Calculated properties

When Ge3Si3N8 (R3) is calculated with PBE0@PBE, the calculated widest gap near the Fermi level is 5.365 eV and the calculated gap between filled and empty levels is 5.365 eV.
We ran MS2 on CdZn7S8 (P3m1) and found that its calculated widest gap near the Fermi level is 2.002 eV and its calculated gap between filled and empty levels is 2.002 eV.
We ran PBE on a neutral O vacancy (site 1 of 4) in LuScSi2O7 (C2) (33-atom cell) and found that its calculated widest gap near the Fermi level is 2.878 eV and its calculated gap between filled and empty levels is 2.878 eV.
We ran LAK on F incorporated on the O sublattice (site 1 of 2) in GaAlO3 (R32) (site fraction 1/24) and found that its calculated widest gap near the Fermi level is 4.668 eV and its calculated gap between filled and empty levels is 0.000 eV. Experiment gives GaAlO3 (alloy, R-3c) a band gap of 6.45 eV (film, XPS energy-loss onset).
We ran LDA on rutile GeO2 (P42/mnm) and found that its calculated widest gap near the Fermi level is 1.280 eV and its calculated gap between filled and empty levels is 1.280 eV. Experimentally, it has a band gap of 4.68 eV (rutile, 10 K, optical absorption).
We ran HSE06 on Ni incorporated on the Ti sublattice in BST50 (I4mm) (site fraction 1/6) (remark: doubtful) and found that its calculated widest gap near the Fermi level is 0.991 eV. When BaSrTi2O6 (alloy, Pm-3m) is measured, the band gap is 3.46 eV (film, optical absorption edge).
We ran HSE03 on Te incorporated on the I sublattice in gold(I) iodide (P4_2/ncm) (25% Te doping, +3% biaxial strain in the (001) plane) (remark: doubtful: the moment doesn't fit the electron count, so bands are partly filled on this k-mesh) and found that its calculated widest gap near the Fermi level is 0.940 eV, its calculated gap between filled and empty levels is 0.000 eV, its net spin moment of the cell is 0.774 μB and its largest spin moment on one atom is 0.389 μB.
We ran HSE06@PBE on Sr incorporated on the Ba sublattice in barium hydride (Fm-3m) (site fraction 1/16) and found that its calculated widest gap near the Fermi level is 2.069 eV and its calculated gap between filled and empty levels is 2.069 eV.
When a neutral O vacancy defect in rhombohedral LAO (cell size N_atoms = 40) is calculated with PBEsol, the calculated widest gap near the Fermi level is 2.181 eV and the calculated gap between filled and empty levels is 1.386 eV. In the lab, undoped LaAlO3 (perovskite, R-3c) shows a band gap of 5.6 eV.
When a neutral Mg-on-Cd antisite in MgCdTe2 (R3m) (cell size N_atoms = 28) is calculated with HSE06@PBE, the calculated widest gap near the Fermi level is 2.150 eV and the calculated gap between filled and empty levels is 2.150 eV.
We ran AM05 on MgZnGe2O6 (R3) and found that its calculated widest gap near the Fermi level is 2.995 eV and its calculated gap between filled and empty levels is 2.995 eV.
When Al2O3 (R3m) is calculated with HSE06@PBE, the calculated widest gap near the Fermi level is 6.067 eV and the calculated gap between filled and empty levels is 6.067 eV. In experiments on Al2O3 (α (sapphire), R-3c), the band gap is 8.8 eV.
We ran HSE06 on In3GaSe3S (P3m1) and found that its calculated widest gap near the Fermi level is 1.315 eV and its calculated gap between filled and empty levels is 1.315 eV.
When Hg substituting for Ga in GaAlB2N4 (P3m1) (1 in 4) is calculated with r2SCANh (remark: doubtful), the calculated widest gap near the Fermi level is 2.732 eV, the net spin moment of the cell is 1 μB and the largest spin moment on one atom is 0.234 μB.
We ran revTPSS on Tl incorporated on the Sn sublattice (site 1 of 4) in Sn2Ge2SSe3 (Pm) (dopant: Tl, 12.5%) and found that its calculated widest gap near the Fermi level is 0.608 eV and its calculated gap between filled and empty levels is 0.000 eV.
We ran SCAN on GaAl5N6 (Cm) and found that its calculated widest gap near the Fermi level is 4.127 eV and its calculated gap between filled and empty levels is 4.127 eV.